First-principles data

We ran PET-OMat-S (machine-learned potential) on RuNbTa2N4 (Pmm2, No. 25) and found that its min. optical phonon freq. at Γ (imag. as negative) is -188.8 cm⁻¹.
We ran r2SCAN meta-GGA on ZnMg4S3Se2 (R3m, No. 160) and found that its mean atomic volume is 23 Å3/atom.
We ran SevenNet-0 (machine-learned potential) on NbRh3Ge2 (P4/mmm) and found that its mean atomic volume is 15 Å3/atom.
When In2TeS4 (C2/m, No. 12) is calculated with PET-MAD-S 1.6+D3(BJ) (machine-learned potential), the ΔH_f is -0.5 eV atom⁻¹.
When InAgAuPd (P42/mmc, No. 131) is calculated with optB88-vdW, the mean atomic volume is 18 Å3/atom.
We ran HSE06 hybrid DFT on PdB (P4/nmm, No. 129) (remark: doubtful: the k-mesh, or the interpolation on it, may be too coarse) and found that its average DOS within approximately ±0.2 eV of the Fermi level is 0.182 states/eV per atom and its mean carrier speed at the Fermi energy is 6.070 10⁵ m/s.
When Mg2Ca2SiGe5 (Pm, No. 6) is calculated with r2SCAN meta-GGA, the mean atomic volume is 24 Å3/atom.
We ran AM05 on CaRu2Zn2B (P4/mmm) and found that its mean atomic volume is 15 Å3/atom.
We ran DFT-LDA on Pd2LaCaAs2 (P-3m1, No. 164) (under uniaxial strain of +3.6% in the [11-20] direction) and found that its average DOS within approximately ±0.2 eV of the Fermi level is 0.377 states/eV per atom.
We ran BEEF-vdW on CuAgAu2 (Immm, No. 71) and found that its ΔH_f is 0.0 eV atom⁻¹.
We ran SevenNet-l3i5 (machine-learned potential) on Rh4RuFeTi6 (I4/mmm, No. 139) (remark: doubtful: it relaxed to a cell whose proportions differ from the given one's by over 8%) and found that its VRH shear modulus G is 29.23 GPa, its isotropic Young's modulus in the Voigt–Reuss–Hill (VRH) scheme is 83.12 GPa, its largest normal-mode wavenumber at the simulation cell's Brillouin-zone center is 293.4 cm⁻¹, its mixing enthalpy with respect to P4/mmm Ti3FeRh2 and P4/mmm Ti3RuRh2 is 1.407 meV/atom, its Voigt-Reuss-Hill Poisson ratio ν_VRH is 0.422 and its polycrystalline longitudinal sound velocity is 5.177 km/s.
When ScK2RbCl6 (R-3, No. 148) is calculated with PET-OMat-S (machine-learned potential), the VRH shear modulus G is 5.39 GPa, the isotropic Young's modulus in the Voigt–Reuss–Hill (VRH) scheme is 14.41 GPa, the elastic stiffness coefficient c11 is 23.68 GPa, the elastic stiffness coefficient c12 is 13.43 GPa, the elastic stiffness coefficient c13 is 9.71 GPa and the elastic stiffness coefficient c33 is 20.01 GPa.
When Sc3ZnAl2 (P4/mmm) is calculated with PET-MAD-S 1.6 (machine-learned potential), the mean atomic volume is 19 Å3/atom.
When Zn3PbTe4 (P-43m, No. 215) is calculated with optB88-vdW, the mean atomic volume is 35 Å3/atom.
We ran AM05 on ZnCuTi2 (Cmmm, No. 65) and found that its net magnetic moment μ is 0.1 μB/atom.
We ran GGA-PBEsol on ordered Ti4Zn0.5Cd0.5 (Cmmm, No. 65) (remark: doubtful: it relaxed to a cell whose proportions differ from the given one's by over 8%) and found that its polycrystalline longitudinal sound velocity is 5.359 km/s, its polycrystalline shear wave velocity is 2.586 km/s and its Debye temperature Θ_D from the average sound velocity is 339.4 K.
When Al2Ni (Cmcm, No. 63) is calculated with GGA-PBEsol, the average DOS within approximately ±0.2 eV of the Fermi level is 0.421 states/eV per atom, the orientationally averaged unscreened plasma frequency is 5.893 eV and the ⟨ρλ⟩ (orientational average) is 9.779 10⁻¹⁶ Ω m².
We ran r2SCAN meta-GGA on CsFrAt2 (P4/mmm, No. 123) (under biaxial strain of +0.8% in the (001) plane) and found that its calculated band gap is 3.3 eV.
We ran DFT-LDA on AuLiSi2 (P-6m2, No. 187) (remark: without LO-TO splitting) and found that its highest phonon wavenumber at q = 0 (without LO–TO splitting) is 666 cm⁻¹.
We ran HSE06 hybrid DFT on PbS2 (I4/mcm, No. 140) (under uniaxial strain of +2.4% in the [100] direction) and found that its mean atomic volume is 24 Å3/atom.
When Mg3BN3 (P4/mmm) is calculated with rVV10 (remark: without LO-TO splitting), the highest phonon wavenumber at q = 0 (without LO–TO splitting) is 1714 cm⁻¹.
When Rh2HfLa (P4/mmm, No. 123) is calculated with DFT-LDA, the average DOS within approximately ±0.2 eV of the Fermi level is 0.796 states/eV per atom and the mean carrier speed at the Fermi energy is 3.314 10⁵ m/s.
We ran GFN1-xTB (tight binding) on NaCl-type InP (under uniaxial strain of -1.5% in the [111] direction) and found that its mean atomic volume is 20 Å3/atom. Experiment gives unstrained InP (F-43m) a volume of 25.41 Å³/atom (diffraction).
When Rh (P63/mmc, No. 194) (under biaxial strain of -1% in the (0001) plane) is calculated with r2SCAN meta-GGA, the mean atomic volume is 14 Å3/atom. Measurements on unstrained Rh (Fm-3m) find a volume of 13.75 Å³/atom (diffraction).